DFT results

Q: What does r2SCAN meta-GGA give for GdOsIr [Imma]?
A: The magnetic moment is 2.2 μB/atom.

Q: What does r2SCAN meta-GGA give for monoclinic RbGaCr2O8 [#12]?
A: The density is 3.44 g/cm³, the energy above competing phases is -34 meV/atom and the cohesive energy is 4.74 eV/atom.

Task: estimate the DFT (PBE) result for ThCrH8 [Amm2].
Answer: largest atomic moment 0.10 μB, magnetisation 0.02 T, size of the spin polarisation at Fermi level 31 % and lead of parallel spins over the best other order 1 meV per magnetic atom

Task: estimate the HSE06 hybrid DFT result for trigonal Zr2TiSe6 [#164].
Answer: theoretical least direct gap 0.89 eV

Task: estimate the HSE06 hybrid DFT result for tetragonal Ba2PtO2 [#87] (non-spin-polarized).
Answer: density 7.97 g/cm³

Task: estimate the r2SCAN+U result for LiNiPO4 [Pc].
Answer: volume 12 Å³/atom
In experiments on LiNiPO4 (Pnma), the volume is 9.81 Å³/atom (diffraction).

Q: What does DFT (PBEsol) give for trigonal sodium scandium tetrafluoride [#143]?
A: The volume is 11 Å³/atom.
When NaScF4 (P31) is measured, the volume is 12.50 Å³/atom (293 K, diffraction).

Q: What does r2SCAN+rVV10 give for YZrI6 [P2/m]?
A: The volume is 40 Å³/atom.

Task: estimate the r2SCAN meta-GGA result for monoclinic Sm4Mg13Ni4Cd3 [#10] (remark: 4f moments left out).
Answer: magnetic moment 0.0 μB/atom

Q: What does DFT (PBE) give for cubic CsRbTe [#216]?
A: The formation energy is -1.0 eV/atom.

Task: estimate the r2SCAN+rVV10 result for tetragonal Cs2HgBr2Cl2 [#139].
Answer: magnetic moment 0.0 μB/atom

Q: What does r2SCAN+rVV10 give for PdCl3 [C2/c]?
A: The magnetic moment is 0.0 μB/atom.

Q: What does r2SCAN meta-GGA give for monoclinic Na4CuO4 [#12]?
A: The magnetic moment is 0.1 μB/atom.

Q: What does r2SCANh give for LuTaO4 [P21]?
A: The formation energy is -3.5 eV/atom.

Task: estimate the DFT (PBE) result for hexagonal YPdTl [#189].
Answer: density 9.77 g/cm³, energy above competing phases 0 meV/atom, cohesive energy 3.96 eV/atom and states at Fermi level 0.86 per eV per atom

Q: What does r2SCAN meta-GGA give for monoclinic OsSiSe [#14]?
A: The magnetic moment is 0.0 μB/atom.